We ran r2SCAN+D3(BJ) on t-elemental selenium (under biaxial strain of +3% in the (0001) plane) and found that its electron effective mass is 0.28 m_e.
We ran r2SCAN on tetragonal ordered ZnGe₀.₂₅Si₀.₇₅N₂ in P4̄, tetragonal (under biaxial strain of +0.8% in the (110) plane) (remark: doubtful) and found that its hole mass (harmonic mean over directions) is 1.356 m_e.
We ran PBE on orthorhombic ordered Hg₀.₅Zn₀.₅Se₀.₅Te₀.₅ in Pmm2, orthorhombic and found that its lattice constant a is 4.347 Å, its lattice constant b is 4.400 Å, its lattice constant c is 6.242 Å, its density is 6.573 g/cm³ and its mean distance to the nearest neighbour is 2.617 Å.
When Nb3CrC2N2 in Cm is calculated with PET-OMat-S (machine-learned potential), the volume is 10.7 Å³/atom.
When orthorhombic Al₃Ni₂Pt in Fmm2, orthorhombic (-1.2% [100] uniaxial strain) is calculated with EAM (force field), the energy relative to the unstrained cell is 0.804 meV/atom and the uniaxial stress, positive in tension is -1.504 GPa.
When hexagonal ErGa₂ in P6/mmm, hexagonal (under biaxial strain of +0.5% in the (101̄0) plane) is calculated with PBEsol, the lattice constant c is 3.546 Å, the density is 8.673 g/cm³, the mean distance to the nearest neighbour is 2.704 Å, the shortest distance from Ga to its first shell of neighbours is 2.517 Å, the longest distance from Ga to its first shell of neighbours is 2.529 Å and the strain normal to the (10-10) plane is -0.309 %. In experiments on unstrained ErGa2 (P6/mmm), a = 4.23, c = 4 Å (diffraction).
When hexagonal AlGa₂N₃ in P6̄m2, hexagonal is calculated with LDA (remark: doubtful: it includes the strain energy of another functional's geometry), the formation energy is -0.76 eV/atom.
When Ga5P2As2Sb in I-4m2 (+3.6% biaxial strain in the (001) plane) is calculated with GFN1-xTB (tight binding), the energy relative to the unstrained cell is 15.74 meV/atom and the mean in-plane stress, positive in tension is 2.738 GPa.
We ran PET-OMat-S (machine-learned potential) on TiMoSe2 in P-3m1 and found that its bulk modulus is 131 GPa.
We ran SevenNet-l3i5 (machine-learned potential) on orthorhombic O₄TaTi in Cmc2₁, orthorhombic (remark: without LO-TO splitting) and found that its highest zone-center phonon is 892 cm-1.
We ran PET-OMat-S (machine-learned potential) on monoclinic ordered W₀.₅Mo₀.₅S₂ in Cc, monoclinic (remark: doubtful: it includes the strain energy of another functional's geometry) and found that its formation energy is -0.84 eV/atom.
When thortveitite-type YPS (+2% [001] uniaxial strain) is calculated with HSE06@PBE, the calculated smallest direct gap is 6.700 eV.
When orthorhombic ordered Sn₁.₅Ge₀.₅C in Imm2, orthorhombic is calculated with PBEsol, the formation energy is 0.66 eV/atom.
When Au in Fm-3m is calculated with PBEsol, the density is 19.27 g/cm³, the mean distance to the nearest neighbour is 2.885 Å, the lattice constant a is 4.079 Å and the mean distance from the Au site to its 12 nearest neighbours is 2.885 Å. Measurements on Au (Fm-3m) find a density of 19290 kg/m³ (293 K, pure) and a = 4.08 Å (fcc).
We ran r2SCAN on Sn2ZrNbO6 in R3m and found that its calculated band gap is 0.00 eV.
We ran PBE on orthorhombic Ge₂O₆Zr in Immm, orthorhombic and found that its formation energy is -1.71 eV/atom.
When monoclinic metallic silver in C2/m, monoclinic (under biaxial strain of +1.2% in the (001) plane) is calculated with PBE, the longest distance from Ag to its first shell of neighbours is 2.963 Å and the strain normal to the (001) plane is -1.738 %.
We ran PBE on tetragonal ordered Mo₀.₅W₀.₅B in I4₁md, tetragonal (at the lattice parameters of MoCrB₂) and found that its mean distance to the nearest neighbour is 2.036 Å and its mean distance from the W site to its 6 nearest neighbours is 2.258 Å.
When hexagonal SSnTe in P6̄m2, hexagonal (at the lattice parameters of WSTe) is calculated with rVV10, the mean distance to the nearest neighbour is 2.806 Å and the mean distance from the Sn site to its 6 nearest neighbours is 2.896 Å.
When orthorhombic ordered Sn₀.₅Si₀.₅O₂ in Cmmm, orthorhombic is calculated with PBE, the lowest optical phonon at the zone centre (negative if imaginary) is 142.2 cm⁻¹ and the mean electronic relative permittivity is 4.152.
We ran PBE on cubic Ni₂ReSn in Fm3̄m, cubic (remark: doubtful: the cell is unstable against strain in DFT) and found that its elastic constant C11 is 177.9 GPa, its elastic constant C12 is 198.1 GPa and its elastic constant C44 is 80.09 GPa.
We ran PET-OMAD-S (machine-learned potential) on hexagonal gallium(III) antimonide in P6₃/mmc, hexagonal and found that its bulk modulus is 63 GPa. When GaSb (zincblende, F-43m) is measured, the bulk modulus is 57 GPa.
We ran LDA on B20 manganese silicide in P2₁3, cubic (under biaxial strain of +1% in the (001) plane) and found that its density of states within about 0.2 eV of the Fermi level is 0.849 states/eV per atom, its spin polarisation near the Fermi level is -24.95 % and its largest spin moment on one atom is 0.837 μB. Experimentally, unstrained MnSi (cubic B20, P213) has an ordered moment of 0.4 μB (for Mn, helimagnetic ordered state).
We ran PBEsol on tetragonal Fe₂Ge₂Pr in I4/mmm, tetragonal ([100]–[001] shear strain: +3.38%) (remark: doubtful) and found that its density of states within about 0.2 eV of the Fermi level is 1.417 states/eV per atom, its spin polarisation near the Fermi level is 61.16 %, its largest spin moment on one atom is 1.881 μB and its energy relative to the unstrained cell is 4.152 meV/atom.